Simulation summary

Compound & Space group & System & Theory & Remark & Total magnetic moment per atom [μ_B/atom] & observed \\
\hline
cubic perovskite BaFeO₃ & - & - & HSE06 hybrid DFT & - & 0.80 & saturation moment per atom = 0.7 μB (cubic perovskite, powder, in a saturating field, magnetisation) \\
VFeSb & P63/mmc & -1.5% uniaxial strain along [1-100] & WC & doubtful & 0.00 & - \\
Na₂CoSnO₄ & P2/m & - & optB86b-vdW & - & 0.38 & - \\
Ti4Co3Cu & Pmmm & +4.5% shear strain between [100] and [010] & PBEsol+SOC & doubtful: the result may owe much to the strain of another method's geometry & 0.17 & - \\
Fe₃Co₄Ge₂ & P3̄m1 & - & HISS & - & 1.81 & - \\
EuSi₂ & P6/mmm & - & r2SCAN meta-GGA & not the ground state & 2.29 & - \\
Ir2Ni & P-3m1 & - & r2SCAN+rVV10 & - & 0.19 & - \\
CrPdNi₄ & F4̄3m & at the lattice parameters of WPdNi₄ & HSE06 hybrid DFT & - & 1.17 & - \\
CrGe & P2₁3 & (001) plane strained biaxially by +0.5% & r2SCAN meta-GGA & - & 0.98 & - \\
TiAuCl6 & P-1 & - & DFT-LDA & - & 0.00 & - \\
spinel Ni₂GeO₄ & - & external pressure of 4 GPa & HSE12s & - & 0.57 & - \\
Sr₂MnO₃ & Immm & under uniaxial strain of +0.5% in the [010] direction & r2SCAN meta-GGA & - & 0.59 & - \\
theta-MnN & - & under uniaxial strain of +1.5% in the [110] direction & AM05 & - & 0.00 & - \\
LaMn₂AlGaC & P4mm & - & DFT (PBEsol) & - & 0.25 & - \\
MnVCo₆Ga₄ & C2/m & - & DFT-LDA & - & 0.51 & - \\
Cu₂SiO₄ & I4̄2d & (001) plane strained biaxially by +0.8% & HSE03 & - & 0.29 & - \\